First-principles data

LiBO2 (P21/c) / PBEsol, Reuss's bound at 300 K / bulk modulus in the Reuss approximation at 300 K calculated with the PBEsol functional: 30.9 GPa
C14 Laves phase MgZn2 / DFT-r2SCAN / shear modulus: 42.4 GPa / Young's modulus of elasticity: 107 GPa [measured: shear modulus 32.6 GPa (single crystal, Hill average of measured single-crystal elastic constants), Young's modulus 68.65 GPa (hexagonal Laves, polycrystal)]
FeCrBr4 (Fdd2) / r²SCAN+U+rVV10 / E_f: -0.9 eV per atom
K2NiRuO6 (Fm-3m) / r²SCAN+rVV10 / E_f: -1.2 eV per atom
ordered Sr0.5Ca0.5O (I41/amd) / G0W0 with the Bethe-Salpeter equation (from r²SCAN) / calculated G0W0+BSE optical gap: 5.50 eV / G0W0-BSE energy of the first direct exciton: 5.50 eV / calculated excitonic binding energy entering the optical bandgap: 0.48 eV
Sr3Pt17Au5 (R3m) / DFT-r2SCAN / E_f: -0.4 eV per atom
CoFeO3 (R3c) / a study of an altermagnet's splitting in HSE06 (with PBE+U's k-mesh correction) / average altermagnetic splitting ⟨ΔE⟩ from HSE06: 0.031 eV
CaBi2I4 (P21/m) / r²SCAN+rVV10 / average volume per atom: 41 Å³ per atom
Ba3CuBeO5 (P21/m) / DFT-r2SCAN / average volume per atom: 18 Å³ per atom
K5CuO2S (P4/mmm) / r²SCAN+rVV10 / calculated smallest valence-to-conduction band separation at the same k-point: 1.54 eV
CsCu2F7 (I4/mmm) / DFT-r2SCAN / ρ: 4.60 g cm⁻³ / decomposition energy (negative if stable): 10 meV/atom / E_coh per atom: 3.44 eV per atom
RbCr4O8 (I4/m) / DFT-PBE / ρ: 4.82 g cm⁻³ / decomposition energy (negative if stable): 22 meV/atom / E_coh per atom: 5.20 eV per atom / electronic DOS g(EF): 0.27 per eV per atom
RbV2OSe2 (P4/mmm) / r²SCAN+rVV10 / magnetization M: 0.0 Bohr magnetons per atom
Li7Co4O11 (P1) / r²SCAN+U / average volume per atom: 8 Å³ per atom
B2 ScIr(211) surface (Pm-3m) / DFT-r2SCAN / surface formation energy: 2.3 J m⁻²
Lu2FeS4 (I41/amd) / DFT-r2SCAN / average volume per atom: 22 Å³ per atom [measured: Lu2FeS4 (Fd-3m): volume 22.54 Å³/atom (diffraction)]
BaMnO2 (I-42d) / r²SCAN+rVV10 / E_f: -2.4 eV per atom
KPbPS4 (Pnma) / r²SCAN+rVV10 / bulk modulus: 24 GPa
Na6MgSeS3 (P63mc) / DFT-r2SCAN / ρ: 2.24 g cm⁻³ / decomposition energy (negative if stable): 8 meV/atom / E_coh per atom: 3.12 eV per atom
RbKPbO3 (C2/c) / DFT-r2SCAN / average volume per atom: 20 Å³ per atom
Li2FeVO4 (Pm) / DFT-r2SCAN / maximum local moment m_max: 3.52 Bohr magnetons / net magnetization: 0.00 T / energy change from FM to the most stable non-FM ordering: -186.8 meV per magnetic atom
Li11Sb2N7 (P1) / r²SCAN+rVV10 / ρ: 3.38 g cm⁻³ / E_coh per atom: 3.33 eV per atom
Cs2CdGeBr6 (P4mm) / DFT-HSE06 / calculated smallest valence-to-conduction band separation at the same k-point: 2.91 eV
CrTi2O5 (C2/c) / DFT-r2SCAN / ρ: 4.56 g cm⁻³ / decomposition energy (negative if stable): 9 meV/atom / E_coh per atom: 6.38 eV per atom / electronic DOS g(EF): 0.25 per eV per atom
NbSiP (P4/nmm) / DFT-r2SCAN / magnetization M: 0.0 Bohr magnetons per atom
Eu3Pb (Pm-3m) / DFT-r2SCAN / E_f: -0.5 eV per atom
Ni3Ga4Ge3 (Im-3m) / DFT-r2SCAN / magnetization M: 0.0 Bohr magnetons per atom
LiGaSnF6 (Pc) / DFT-PBEsol / ρ: 4.21 g cm⁻³
Mn2GeO6 (P21) / DFT-r2SCAN / magnetization M: 0.0 Bohr magnetons per atom
FeCo2Ir2 (R3m) / DFT-r2SCAN / average volume per atom: 13 Å³ per atom
Ti2RuAu2 (I4/mmm), no spin / DFT-r2SCAN / E_f: -0.5 eV per atom
SrPd3B (Pm-3m), no spin / DFT-r2SCAN / average volume per atom: 17 Å³ per atom